K2AgBi [Cmcm]; HSE06; calculated widest gap in the density of states around EF 1.161 eV; calculated highest occupied to lowest unoccupied eigenvalue gap 1.161 eV
KNbO₃ [Pm, no. 6], at a (001) biaxial strain of +2.25%; HSE06; calculated widest gap in the density of states around EF 3.003 eV; calculated highest occupied to lowest unoccupied eigenvalue gap 3.003 eV
GaP, Se at the P position (SeP), dopant: Se, 12.5%; PBEsol+D3(BJ); calculated widest gap in the density of states around EF 0.836 eV; calculated highest occupied to lowest unoccupied eigenvalue gap 0.000 eV; vs experiment: undoped GaP (F-43m): band gap = 2.26 eV (approximate)
AlIn3P4 [P-43m], neutral Li interstitial, 32-atom cell; PBEsol+D3(BJ); calculated widest gap in the density of states around EF 1.143 eV; calculated highest occupied to lowest unoccupied eigenvalue gap 0.000 eV; vs experiment: AlIn3P4 (alloy, P63mc): band gap = 2.05 eV (nanostructure, 300 K, cathodoluminescence)
ilmenite-type LiNbO₃; r²SCAN; calculated widest gap in the density of states around EF 4.413 eV; calculated highest occupied to lowest unoccupied eigenvalue gap 4.413 eV; vs experiment: LiNbO3 (R3c): optical gap = 3.81 eV (powder, direct allowed Tauc fit, UV-Visible Tauc plot)
CaHf2O5 [Cmcm], N substituting for O (next to 2 Ca and 2 Hf), 1 in 20; HSE06@PBE; calculated widest gap in the density of states around EF 3.348 eV; calculated highest occupied to lowest unoccupied eigenvalue gap 2.380 eV; net magnetic moment of the simulation cell (spin only) 1 μB; maximum local spin moment 0.268 μB
ordered In₀.₄Ga₀.₆N [R3m, no. 160], neutral vacant N site (VN) (site 5 of 5), supercell size: 30 atoms; r2SCAN+rVV10; calculated widest gap in the density of states around EF 0.902 eV; calculated highest occupied to lowest unoccupied eigenvalue gap 0.000 eV; vs experiment: In0.4Ga0.6N (alloy, P63mc): band gap = 2.05 eV (film, optical transmission)
ordered In₀.₂₅Ga₀.₂₅Al₀.₅P [P4̄2m, no. 111], neutral interstitial Li (Liᵢ), supercell size: 32 atoms; PBEsol; calculated widest gap in the density of states around EF 1.406 eV; calculated highest occupied to lowest unoccupied eigenvalue gap 0.000 eV